Computed values

Task: estimate the PBE result for ErPt2 Laves phase.
Answer: volume 18.7 Å³/atom
Measurements on ErPt2 (Fd-3m) find a volume of 18.11 Å³/atom (diffraction).

Q: What does r2SCAN give for tetragonal Sr2FeN2 in I4/mmm?
A: The volume is 18.6 Å³/atom.

Task: estimate the r2SCAN result for Zr4NiIr in I422.
Answer: volume 19.2 Å³/atom

Q: What does r2SCAN give for rhombohedral LuMgRh4Sn2 in R-3m?
A: The volume is 16.5 Å³/atom.

Q: What does r2SCAN give for hexagonal ordered Ta0.4Nb0.6As0.4P0.6 in P63/mmc?
A: The volume is 16.5 Å³/atom.

Q: What does r2SCAN give for orthorhombic Li2CoH7 in Fmm2?
A: The volume is 6.8 Å³/atom.

Task: estimate the r2SCAN+U result for monoclinic CrF2 in C2/m.
Answer: volume 13.8 Å³/atom
As measured, CrF2 (P21/c) has a volume of 12.96 Å³/atom (diffraction).

Q: What does r2SCAN give for Co9H in I4/mmm?
A: The volume is 10.0 Å³/atom.